Calculated properties

HSE06 hybrid DFT run on Mg2Pt3Pd8 (#2) finished: D(E) averaged from about 0.4 eV below to about 0.4 eV above EF = 0.765 states/eV per atom
rVV10 run on Ni5SiSe2 (#139), 2D sheet, 3 layers finished: cleavage energy Ecl = 0.62 J/m²
DFT (PBEsol) run on PdZn5 (#38) (remark: without LO-TO splitting) finished: top zone-centre optical mode = 229 cm-1
DFT-LDA run on La3YGa4 (#123), neutral missing lanthanum atom (14-fold site), 32-atom cell finished: D(E) averaged from about 0.4 eV below to about 0.4 eV above EF = 0.749 states/eV per atom
DFT (PBEsol) run on Mg2Sc2Ir4B (I4/mmm), (101) surface, 18.7 Å film finished: surface energy γ = 1.62 J/m²
PBEsol+DMFT run on NbFe4Rh (#216), substitutional hafnium on the niobium site, 1 in 4 finished: largest screened d-shell local moment in the paramagnetic phase = 1.197 μB, largest equal-time local magnetic moment of any d shell = 2.089 μB
HSE06 hybrid DFT run on Au6Cu5In (#10), (001) face, 19.9 Å film (remark: doubtful: it includes the strain energy of another functional's geometry) finished: surface energy γ = 1.10 J/m²
r2SCAN meta-GGA run on 211 MAX phase V2AlC finished: D(E) averaged from about 0.4 eV below to about 0.4 eV above EF = 0.539 states/eV per atom
r2SCAN meta-GGA run on Pb3Zn2S5 (Cm), Sb substituting for S (site 3 of 5), 1 in 15 (remark: doubtful: the moment doesn't fit the electron count, so bands are partly filled on this k-mesh) finished: total spin moment per cell = 0.556 μB, largest on-site spin moment = 0.115 μB
HSE06 hybrid DFT run on MgZn5S4Se2 (#8), substitutional indium on the zinc site (site 4 of 5), 1 in 10 finished: calculated widest band gap in the vicinity of the Fermi level = 2.175 eV, calculated HOMO-LUMO energy gap ΔEHL = 0.000 eV
DFT-LDA run on W2Al, (11-20) film, about 13 Å thick ({110} on the underlying cubic axes) finished: D(E) averaged from about 0.2 eV below to about 0.2 eV above EF = 0.654 states/eV per atom
HSE06 hybrid DFT run on Sc2S3 (#70), substitutional lanthanum on the scandium site (site 2 of 2), 12.5% La finished: calculated widest band gap in the vicinity of the Fermi level = 2.146 eV, calculated HOMO-LUMO energy gap ΔEHL = 2.146 eV; vs experiment: undoped Sc2S3 (Fddd): band gap 2.8 eV
HSE06 hybrid DFT run on ordered Hg0.25Zn0.75S0.25Te0.75 (#156), neutral mercury-on-zinc antisite (next to 3 S and 1 Te), 32-atom cell, from the pure elements (remark: doubtful: it includes the strain energy of another functional's geometry) finished: defect formation enthalpy ΔHf = 0.79 eV
DFT (PBEsol) run on Al3NP2 (P3m1), neutral P-on-Al antisite (site 1 of 6), 48-atom cell (remark: doubtful) finished: total spin moment per cell = 0.315 μB, largest on-site spin moment = 0.051 μB
DFT (PBEsol) run on La2Pt4Ga3Si (#115), neutral platinum-on-gallium antisite (5-fold site), 30-atom cell, from the pure elements finished: defect formation enthalpy ΔHf = 1.11 eV
HSE06 hybrid DFT run on ordered Sr3Al1.5Ga0.5As4 (#1) finished: formation energy = -1.09 eV atom⁻¹
MS-PBEl run on PtCoCu2Al4 (#139) (remark: doubtful: it includes the strain energy of another functional's geometry) finished: formation energy = -0.54 eV atom⁻¹
PET-MAD-S 1.6 (machine-learned potential) run on LaIr4Zn8 (#12), substitutional indium on the zinc site (next to 4 Ir and 6 Zn), 1 in 16 finished: substitution energy = 0.43 eV
DFT (PBEsol) run on corundum-type Ga2O3, (0001) face, 6.7 Å film finished: E_vac − E_VBM = 7.21 eV
HSE12s run on L21 TmPd2Sn finished: calculated Eg = 0.00 eV; vs experiment: band gap 0 eV (D0_3 (BiF3 type), a metal, no gap)
OFR2 run on Hf3ZrO (#221) finished: D(E) averaged from about 0.4 eV below to about 0.4 eV above EF = 0.737 states/eV per atom
DFT (PBEsol) run on YAgAl (P-62m), (10-10) surface, 6.2 Å film finished: electron work function = 3.11 eV
r2SCAN meta-GGA run on Hf3Pt4Si4 (#12), substitutional nickel on the silicon site (next to 3 Hf and 6 Pt), 1 in 12 finished: lattice constant a = 7.914 Å, b lattice parameter = 12.96 Å, length of lattice vector c = 3.978 Å, ⟨d⟩ from the doped site to its 9 NNs = 2.590 Å, ΔV/V (per-atom volumes) = 0.195 %
r2SCAN meta-GGA run on ordered In0.6Ga0.4Te (#12), (100) face, 10.9 Å film finished: calculated Eg = 0.00 eV
r2SCAN meta-GGA run on Mg2NiO4 (#74), substitutional gold on the nickel site, 1 in 8 finished: lattice constant a = 5.844 Å, b lattice parameter = 5.834 Å, length of lattice vector c = 8.374 Å, ⟨d⟩ from the doped site to its 6 NNs = 2.007 Å, ΔV/V (per-atom volumes) = 1.738 %
DFT (PBEsol) run on Nb4CrN5 (#87) finished: lowest q = 0 optical phonon frequency ν_opt (minus sign if imaginary) = 100.2 cm-1
r²SCAN+SOC run on BaRhCu2 (#166) finished: D(E) averaged from about 0.2 eV below to about 0.2 eV above EF = 0.490 states/eV per atom, average band velocity magnitude at EF = 4.941 10⁵ m/s
r2SCAN meta-GGA run on Pd8CuIn2 (#12), (100) face, 13.3 Å film finished: electron work function = 4.45 eV
HSE06 hybrid DFT run on MgRh2Bi4 (#166), (10-11) face, 7.7 Å film (remark: doubtful: it includes the strain energy of another functional's geometry) finished: surface energy γ = 0.69 J/m²
SevenNet-0 (machine-learned potential) run on Zr3C2S (#194), neutral missing zirconium atom (3-fold site), 48-atom cell, from the pure elements finished: defect formation enthalpy ΔHf = 4.21 eV
HSE06 hybrid DFT run on K7NbAs4 (#31) finished: calculated widest band gap in the vicinity of the Fermi level = 1.852 eV, calculated HOMO-LUMO energy gap ΔEHL = 1.852 eV; vs experiment: band gap 1.8 eV
DFT (PBEsol) run on La5NS4 (I4/mmm), (110) surface, 5.7 Å film finished: surface energy γ = 0.62 J/m²